First-principles data

compound & symmetry & method & result & experiment \\
\hline
Fe2Ge3 & #167 & r2SCAN & maximum spin moment within an atomic sphere 1.85 Bohr magnetons; energy of the lowest competing magnetic order relative to the lowest altermagnetic order -49 meV per magnetic atom & - \\
Fe2LaBaO6 & #123 & HSE06 & computed energy band gap 0.00 eV & - \\
AlY5Se4 & #87 & r2SCAN & avg. Bader vol. (Y) 16.7 Å3; avg. Bader vol. (Al) 35.2 Å3; avg. Bader vol. (Se) 32.2 Å3 & - \\
Sn3PtLa & #65 & r2SCAN & imaginary dielectric function ε2 (interband only) at 3 eV 15; imaginary dielectric function ε2 (interband only) at 5 eV 8.3 & - \\
Ga3RbBr8 & #12 & r2SCAN+rVV10 shifted to the HSE06 gap & direct absorption edge (α = 1 μm⁻¹) 4.10 eV; computed absorption edge offset above Eg 0.03 eV; direct absorption edge (α = 10 μm⁻¹) 4.24 eV; α_direct at λ = 589 nm 0.00 per μm; η_max of an ideal 0.5 μm thick solar cell (direct transitions only) 0.0 % & - \\
Cs2RbKI4 & P2/m & r2SCAN+rVV10 & energy above the ground-state hull 26 meV atom⁻¹; cohesive energy (E_coh) 2.87 eV per atom; density 3.66 g/cm3; DFT+SOC formation energy -1.712 eV per atom & - \\
C10H8N14Zn & #2 & r2SCAN+rVV10 & number of electrons in occupied 3d states per Zn atom 10; zinc 3d band centre (filled states only, valence band top at zero) -4.85 eV; number of electrons in occupied 2p states per C atom 2.7; carbon 2p band centre (filled states only, valence band top at zero) -5.48 eV; number of electrons in occupied 2p states per N atom 3.2; nitrogen 2p band centre (filled states only, valence band top at zero) -5.07 eV & - \\
Pt3La3Si7 & #38 & r2SCAN & imaginary dielectric function ε2 (interband only) at 0.5 eV 69; imaginary dielectric function ε2 (interband only) at 0.75 eV 41; imaginary dielectric function ε2 (interband only) at 1 eV 31; imaginary dielectric function ε2 (interband only) at 1.25 eV 26; imaginary dielectric function ε2 (interband only) at 1.5 eV 22; imaginary dielectric function ε2 (interband only) at 2 eV 19 & - \\
fergusonite NbDyO4 & - & r2SCAN & elastic tensor component C11 240 GPa; elastic tensor component C12 78.9 GPa; elastic tensor component C13 159 GPa; elastic tensor component C22 239 GPa; elastic tensor component C23 94.2 GPa; elastic tensor component C33 285 GPa & - \\
ZrTlRbBr6 & #163 & r2SCAN+rVV10 & mean atoms-in-molecules (AIM) charge on Rb 0.86 e; mean atoms-in-molecules (AIM) charge on Tl 0.72 e; mean atoms-in-molecules (AIM) charge on Zr 2.28 e; mean atoms-in-molecules (AIM) charge on Br -0.65 e & - \\
PtNiFeTa & #47 & r2SCAN & reflectance (λ = 450 nm) 58 %; reflectance (λ = 550 nm) 56 %; reflectance (λ = 633 nm) 60 %; reflectance (λ = 650 nm) 60 % & - \\
AlAu6Mg8 & #148 & r2SCAN & computed energy band gap 0.00 eV & - \\
Ca3Sn2N2 & I4/mmm & r2SCAN & L* 64; CIELAB red-green coordinate a* 7; CIE 1976 b* coordinate -5; CIE 1976 a,b chroma 9 & - \\
Cs2LiIr(CN)6 & Fm-3m & r2SCAN & elastic tensor component C11 51.4 GPa; elastic tensor component C12 16.2 GPa; elastic tensor component C44 1.5 GPa & - \\
Li4GeIrO6 & #5 & r2SCAN shifted to the HSE06 gap & na(589 nm) 1.41; refractive index along the b axis at 589 nm 2.82; RI (λ = 589 nm, ⊥ ab plane) 2.14 & - \\
alpha-AlNaO2 & - & r2SCAN shifted to the HSE06 gap & n⊥c (λ = 589 nm) 1.66; refractive index for 589 nm light polarised parallel to the c-axis 1.64 & AlNaO2 (Pna21): refractive index 1.566 (at 589 nm) \\
Ni12Sn3Bi & P4/mmm & r2SCAN & energy width ΔE of the hyperbolic window 0.00 eV; average interband ε₂ between 800 and 2500 nm 61 & - \\
Zr2MnNi9 & P4/mmm & r2SCAN & electric field gradient Vzz at Zr 0.23 ×10²¹ V/m²; ηQ(Zr) 0.00; size of the Zr NMR quadrupolar coupling CQ 0.981 MHz; frequency of the uppermost Zr NQR line 0.294 MHz; electric field gradient Vzz at Mn -0.35 ×10²¹ V/m²; ηQ(Mn) 0.00 & - \\
RbCsSiS3 & #12 & r2SCAN+rVV10 & energy separation ΔE to the next valence band 0.00 eV & - \\
Cu4Y5La & #123 & r2SCAN & plasma energy 3.95 eV; root mean square (RMS) electron velocity on the Fermi surface 4.30 ×10⁵ m/s; figure of merit ρ0λ 14.5 ×10⁻¹⁶ Ω m²; minimum plasma frequency 2.65 eV; maximum plasma energy ħω_p 4.46 eV; product of bulk resistivity and mean free path (ρ0λ) along the optimal axis 11.2 ×10⁻¹⁶ Ω m² & - \\
Ga2Au8Cr & #12 & r2SCAN+SOC & magnetocrystalline anisotropy coefficient 0.18 MJ/m³; MCA energy 0.22 meV per magnetic atom; magnetocrystalline anisotropy field μ₀H_A 1.8 T; magnetic hardness parameter 1.86; upper bound on (BH)_max 13 kJ/m³; spin magnetization 0.26 T & - \\
Pt2Ba6Br3Cl & #12 & r2SCAN+rVV10 & avg. Bader vol. (Ba) 30.4 Å3; avg. Bader vol. (Pt) 42.5 Å3; avg. Bader vol. (Br) 42.0 Å3; avg. Bader vol. (Cl) 34.1 Å3 & - \\
In4Au3MgSr2 & #115 & r2SCAN & spectral position of the reflectivity minimum 740 nm; reflectivity at the bottom of the spectral dip 58 % & - \\
NiCa2P2 & #12 & r2SCAN & elastic tensor component C44 40.0 GPa; elastic tensor component C55 62.8 GPa; elastic tensor component C66 39.1 GPa; elastic tensor component C15 -15.6 GPa; elastic tensor component C25 5.2 GPa; elastic tensor component C35 -11.7 GPa & - \\
ScCoB4 & Pbam & r2SCAN & imaginary dielectric function ε2 (interband only) at 3 eV 14; imaginary dielectric function ε2 (interband only) at 5 eV 9.2 & - \\
CoC2O4·4H2O & P-1 & r2SCAN+U+rVV10 & elastic tensor component C24 23.9 GPa; elastic tensor component C25 18.0 GPa; elastic tensor component C26 12.7 GPa; elastic tensor component C34 19.5 GPa; elastic tensor component C35 12.3 GPa; elastic tensor component C36 8.7 GPa & - \\
AuRhHf2 & #123 & r2SCAN & L* 77; CIELAB red-green coordinate a* 4; CIE 1976 b* coordinate 28; CIE 1976 a,b chroma 28 & - \\
MgZr3Zn4 & I4/mmm & r2SCAN & density of states at the Fermi energy 0.34 per eV per atom & - \\
Co2Nb2TaZr & #42 & r2SCAN & bulk modulus K 190 GPa & - \\
PdTi2Si2 & #127 & r2SCAN & imaginary dielectric function ε2 (interband only) at 3 eV 13; imaginary dielectric function ε2 (interband only) at 5 eV 10 & - \\
tetragonal GeP & - & r2SCAN & real part of the relative permittivity at 633 nm 2.8; ε2 at 633 nm 13 & - \\
BiAsO4 & Cmcm & r2SCAN & volume 14.7 Å^3/atom & BiAsO4 (P21/c): volume 13.35 Å³/atom (diffraction) \\